DFT results

compound, symmetry, system, theory, remark, highest-frequency Γ mode without LO–TO splitting [cm^-1], observed
AuCOBr, "Pmmn, #59", -, PET-OMAD-S+D3(BJ) (machine-learned potential), doubtful: it relaxed to a cell whose proportions differ from the given one's by over 8%; without LO-TO splitting, 2131, -
BaCd2S3, "Immm, #71", -, PET-OMat-S (machine-learned potential), without LO-TO splitting, 246, -
chalcopyrite CdSnAs2, -, -1.5% biaxial strain parallel to (100), LDA, without LO-TO splitting, 236, -
SrCaAuSb, F-43m, "+1.5% uniaxial strain along [100], other dimensions held", r2SCAN, without LO-TO splitting, 148, -
ordered BaTe0.25Se0.75, "R-3m, #166", -, r2SCAN, without LO-TO splitting, 158, -
NaSnGaF6, "P312, #149", -, PET-MAD-S 1.6 (machine-learned potential), without LO-TO splitting, 517, -
SrO3, "Aea2, #41", sheared by +4.5% between the [100] and [010] axes, PBEsol, without LO-TO splitting, 917, -
AlNbO4, P21/c, -, r2SCAN, without LO-TO splitting, 865, -
WSi, "P4/nmm, #129", -, PBEsol, without LO-TO splitting, 385, -
beta-BeO, -, -2% strain applied along the [110] axis, LDA, without LO-TO splitting, 993, "unstrained BeO (bromellite, P63mc): highest zone-centre phonon = 1097 cm⁻¹ (Raman)"
CdO, "R3m, #160", -1% strain applied along the [0001] axis, PBEsol, without LO-TO splitting, 443, "unstrained CdO (rocksalt, Fm-3m): highest zone-centre phonon = 262 cm⁻¹ (infrared measurements)"
KVTe3, "C222_1, #20", -, PBEsol, without LO-TO splitting, 304, -
SrYAuSTe2, "Cmcm, #63", -, PBEsol, without LO-TO splitting, 226, -
MgCuAl, "Imma, #74", under an applied pressure of 20 GPa, PET-OMAD-S (machine-learned potential), without LO-TO splitting, 567, -
TaNi, "P4/nmm, #129", +1.5% biaxial strain parallel to (001), r2SCAN, without LO-TO splitting, 222, -
CSe2, "C222_1, #20", -, PBEsol, without LO-TO splitting, 656, -
CdZn3Se3Te, Pmm2, "+2.4% uniaxial strain along [010], other dimensions held", r2SCAN, without LO-TO splitting, 214, -
GaBr2I, "C2/m, #12", -, r2SCAN+rVV10, without LO-TO splitting, 167, -
Pb4AsSbBr2, "P2/m, #10", -, PET-OMat-S (machine-learned potential), without LO-TO splitting, 134, -
W2IrNi, Pmm2, -, PBEsol, without LO-TO splitting, 230, -
Cd6S2Te3Se, "Cm, #8", -, PBEsol, without LO-TO splitting, 263, -
C, "R-3m, #166", +3.6% strain applied along the [0001] axis, vdW-DF-C09, "doubtful: the k-mesh, or the interpolation on it, may be too coarse; without LO-TO splitting", 1608, "unstrained C (diamond, Fd-3m): highest zone-centre phonon = 1332 cm⁻¹ (single crystal, Raman)"
HgZn3SeTe3, R3m, -, vdW-DF2, without LO-TO splitting, 185, -
WCo2Ni, "I4/mmm, #139", -, HSE06, without LO-TO splitting, 272, -
SO3, P21/c, -, PET-OMAD-S+D3(BJ) (machine-learned potential), without LO-TO splitting, 1485, -
Cu2Ga3, P-3m1, +1.5% uniaxial strain along [0001], PET-OMAD-S (machine-learned potential), without LO-TO splitting, 204, -
Cs2PbF6, "P-3m1, #164", under an applied pressure of 3 GPa, PBEsol, without LO-TO splitting, 500, -
CaInGa2, Cmcm, -, SevenNet-0 (machine-learned potential), without LO-TO splitting, 169, -
SrYB2O6, "R-3, #148", -, r2SCAN, without LO-TO splitting, 1243, -
Zr4W, "I4/m, #87", -, PBEsol, without LO-TO splitting, 191, -
ordered Sn0.5Ge0.25Si0.25, "Pmm2, #25", -, GFN1-xTB (tight binding), without LO-TO splitting, 345, -
WB2, R-3m, -, PBEsol, without LO-TO splitting, 923, -